Calculated properties

| Compound | Symmetry | System | Method | Theoretical band gap [eV] | expt. |
|---|---|---|---|---|---|
| magnesium metagermanate | Cmcm | in the MgSiO3 lattice | DD-r2SCANH | 7.8 | unstrained MgGeO3 (Pbca): optical gap = 5.68 eV (polycrystal, 295 K, diffuse reflectance) |